| Compound | Symmetry | Case | Theory | Remark | Total magnetic moment per atom [μB per atom] | experiment |
|---|---|---|---|---|---|---|
| HfTiCu3 | P4mm | - | DFT (LDA) | - | 0.02 | - |
| Fe1 Ge2 Nb1 | Pmmn | all spins aligned parallel | OFR2 | - | 0.68 | - |
| Ge2 Mn1 Ni1 Sr1 | F222 | ordered I-4m2 structure | r2SCAN+rVV10 | - | 0.68 | - |
| plutonium monoantimonide | Fm-3m | +2.25% biaxial (001) strain at constant perpendicular cell length | mBEEF | - | 2.52 | unstrained PuSb (Fm-3m): saturation moment per atom 0.34 μB (single crystal, 5 K, SQUID magnetization) |
| Cu1 Ga2 Ir4 Mn1 | P4/mmm | - | DFT (PBEsol) | - | 0.00 | - |
| Mn1 Na2 S4 Sn1 | I-4 | keeping the Na2MnSnSe4 lattice | DFT (PBEsol) | - | 0.00 | - |
| Mn2IrCo2PdGa2 | P-4m2 | - | DFT (r2SCAN) | - | 1.19 | - |
| CuMoO4-III | P-1 | - | LDA+U | not the ground state | 0.17 | - |
| Co1 Fe1 Ni2 | I4/mmm | +2.4% (001) biaxial strain | optPBE-vdW | - | 1.42 | - |
| Co2 Fe4 Mn1 Pd1 | Pmmm | - | DFT (PBEsol) | - | 2.08 | - |
| CrCo7 | P4/mmm | -3% biaxial strain in the (001) plane | TASK | - | 1.84 | - |
| Cr1 N6 Nb3 Zr2 | P3m1 | - | OFR2 | - | 0.17 | - |
| Bi1 Fe1 O6 Tl2 | R3 | - | DFT (PBEsol) | not the ground state | 0.50 | - |
| Sn2VSe5S | Cm | - | PBEsol+SOC | - | 0.11 | - |
| Cr1 F6 Ra1 | R-3m | keeping the RaMoF6 lattice | LAK | - | 0.25 | - |
| Al1 O3 Ti1 | R-3 | - | hybrid DFT (HSE06) | - | 0.20 | - |